KUCuS$_{3}$ (Cmcm), +1% [001] uniaxial strain by HSE (remark: doubtful) → calculated bandgap energy 2.2 eV
NbV$_{2}$CrN$_{4}$ (Cmmm) by optB88-vdW → net spin moment 0.1 Bohr magnetons per atom
CrCo5 (P4/mmm) by mBEEF → N(E) within ~0.2 eV of E$_{F}$ 0.679 states/eV per atom, spin polarisation near the Fermi level -22.61 %, largest atomic spin magnetic moment 1.817 μB
BaAg$_{2}$AlS$_{4}$ (I$\bar{4}$2m) by HSE → formation energy -1.0 eV atom⁻¹
InSeF (C2/m) by r²SCAN+D3(BJ) → electron effective mass m* 0.25 mₑ
NbWSn2Te8 (Pmm2) by OFR2 (remark: doubtful: it includes the strain energy of another functional's geometry) → formation energy -0.1 eV atom⁻¹
TaCr$_{2}$B$_{4}$ (Immm) by MACE-MPA-0 (machine-learned potential) → compression modulus 289 GPa
PtLi2Cl6 (Fm-3m, no. 225) by SevenNet-0+D3(BJ) (machine-learned potential) → formation energy -1.0 eV atom⁻¹
Ti$_{3}$Ni$_{2}$Cu (P$\bar{3}$m1) by r²SCAN → density ρ 6.545 g/cc, ⟨d$_{NN}$⟩ 2.535 Å, cell parameter a 4.207 Å, c-axis lattice parameter 5.371 Å, mean bond length between the Ni site and its 14 nearest neighbours 2.837 Å
CaSn$_{2}$ (R$\bar{3}$m) by GGA-PBEsol → mean atomic volume 30 Å^3/atom
NiSe2 (C2/m) by PBEsol+DMFT → largest local d moment surviving at long times in the paramagnet 0.182 μB, maximum instantaneous local moment of a d shell 1.089 μB, quasiparticle mass enhancement 1.272
bcc Sn by MS2 → mean atomic volume 26 Å^3/atom; vs measured: Sn (I41/amd): volume = 27.06 Å³/atom (298 K, diffraction)
Ni$_{3}$Ag$_{6}$InSb (Cm), -0.5% [010] uniaxial strain by GGA-PBEsol → N(E) within ~0.4 eV of E$_{F}$ 0.518 states/eV per atom, strain energy -0.001 meV per atom, uniaxial tensile stress (negative in compression) -0.152 GPa
LuNiGa2 (Cmcm) by r²SCAN → mean atomic volume 16 Å^3/atom
Mg$_{2}$Be$_{3}$Se$_{4}$Te (Imm2) by HSE → mean atomic volume 22 Å^3/atom
Sc3Se2S2 (C2/m), -1% uniaxial strain along [010] by PET-OMat-S (machine-learned potential) → mean atomic volume 22 Å^3/atom
Ba3Sr3Pb2SbGe3 (C2) by SevenNet-0 (machine-learned potential) (remark: without LO-TO splitting) → highest-frequency Γ mode without LO–TO splitting 122 1/cm
AlMn (P4/mmm), +2.4% biaxial strain in the (001) plane by GGA-PBEsol (remark: not the ground state) → net spin moment 0.0 Bohr magnetons per atom
Cd$_{5}$Hg$_{2}$Te$_{7}$ (R3m), (0001) in-plane biaxial strain of +3%, no out-of-plane cell relaxation by PET-MAD-S 1.6 (machine-learned potential) → strain energy 16.32 meV per atom, mean in-plane normal stress in the tension-positive convention 2.342 GPa
CuCdGe$_{2}$As$_{4}$ (I$\bar{4}$), (001)-plane biaxial strain: +1.2% by GGA-PBEsol → strain energy 1.552 meV per atom, mean in-plane normal stress in the tension-positive convention 0.794 GPa
In$_{3}$Al$_{3}$P$_{5}$Sb (P3m1), (10$\bar{1}$0)-plane biaxial strain: +3% by GGA-PBEsol → mean atomic volume 25 Å^3/atom
YHBrI (P$\bar{3}$m1) by r²SCAN+D3(BJ) → formation energy -1.7 eV atom⁻¹
TiNb$_{3}$Ga$_{4}$ (Pmm2), (001)-plane biaxial strain: +2% by r²SCAN → first-shell Nb bond distance (max.) 3.265 Å, strain component in the direction normal to (001) -1.242 %
TiPt$_{2}$S$_{3}$Se$_{3}$ (P3m1) by r²SCAN+D3(BJ) → formation energy -0.8 eV atom⁻¹